Simulation summary

SevenNet-0 (machine-learned potential) run on La4O4SSe (P2/m) finished: Hill-averaged shear modulus GH = 41.95 GPa, polycrystalline Young's modulus (Hill) = 108.7 GPa, Poisson's ratio (Hill) = 0.295, longitudinal wave speed cL in a polycrystal = 4.929 km/s, transverse wave speed cT in a polycrystalline solid = 2.657 km/s, Debye temperature (elastic) = 323.1 K
WC run on NiPtCoFe (Pmmm) finished: near-Fermi-level density of states (DOS, window half-width ≈ 0.2 eV) = 0.706 states/eV per atom, avg. Fermi velocity vF = 3.450 10⁵ m/s, spin polarization near the Fermi level = -37.48 %, largest local magnetic moment (spin contribution) = 2.865 μB
PBEsol+D3 run on wurtzite AlN finished: volume = 10.4 Å³/atom [lab value: volume 10.43 Å³/atom (diffraction)]
DFT (PBEsol) run on ordered Ga0.5Al0.5Sb (R3m), +1% isotropic strain within the (0001) plane finished: lattice parameter along the a axis = 4.387 Å, unit-cell edge length c = 21.16 Å, ρ = 4.806 g/cc, average nearest-neighbour interatomic distance = 2.663 Å, shortest center-to-vertex distance in the Ga coordination polyhedron = 2.654 Å, maximum first-shell bond length around gallium = 2.674 Å